Simulation summary

AsSeI (#14) | PBE0 (remark: it relaxed far from the starting structure) | calculated VBM–CBM gap 3.27 eV
InPS4 (#82), on the r2SCAN structure | QSGW with the vertex | calculated VBM–CBM gap 4.05 eV; vs experiment: band gap = 3.44 eV
delta-CsPbI3 (Pnma) | rev-vdW-DF2 | enthalpy of formation -1.06 eV/atom; vs experiment: formation enthalpy = -538.9 kJ/mol (solution calorimetry in DMSO)
rhombohedral Bi2Te3, on the r2SCAN+rVV10 structure | PBEsol (remark: on the structure from r²SCAN+rVV10) | high-frequency dielectric constant ε∞ 29.4; vs experiment: electronic permittivity = 50 (along c)
rutile-type MnF2 | r²SCAN+rVV10 | a-axis length 4.844 Å | cell length c 3.288 Å; vs experiment: a = 4.88, c = 3.32 Å (rutile type)
CsHoZnTe3 (#63), on the r2SCAN+rVV10 structure | DD-RSH-CAM (remark: 4f levels left out) | calculated VBM–CBM gap 2.43 eV; vs experiment: band gap = 2.12 eV (orthorhombic, approximate)
zhangpeishanite (BaClF) | r²SCAN0 | calculated VBM–CBM gap 7.88 eV
C15 HfCo2 | MACE-MPA-0 (a learned potential that was trained on PBE), at its own relaxed structure and not DFT's | V/N 13.6 Å³ per atom; vs experiment: volume = 13.68 Å³/atom (diffraction)
La5Si3 (I4/mcm) | r²SCAN+D4 | V/N 28.0 Å³ per atom; vs experiment: volume = 28.05 Å³/atom (diffraction)
monoclinic CuF2 (#14) | vdW-DF2 | μ_spin(Cu) 0.64 Bohr magnetons; vs experiment: ordered moment = 0.75 μB (monoclinic distorted rutile, for Cu, neutron powder diffraction)
V6O13 (#12) | LDA | bulk modulus 206 GPa
Nd2Te3 (#62) | AM05 | enthalpy of formation -1.45 eV/atom; vs experiment: Nd2Te3 (phase not stated): formation enthalpy = -190 kcal/mol (298 K)
CaPtO3 (#63) | rVV10 | enthalpy of formation -1.81 eV/atom
Heusler Co2MnGe | vdW-DF3-opt2 | V/N 11.5 Å³ per atom
Cr3C2 (#62) | r²SCAN+D4 | μ_spin(Cr) 1.58 Bohr magnetons | μ_spin(C) 0.08 Bohr magnetons
tetragonal Ta5Si3 | r2SCAN | cell length c 11.864 Å; vs experiment: c = 11.864 Å (T2, tetragonal)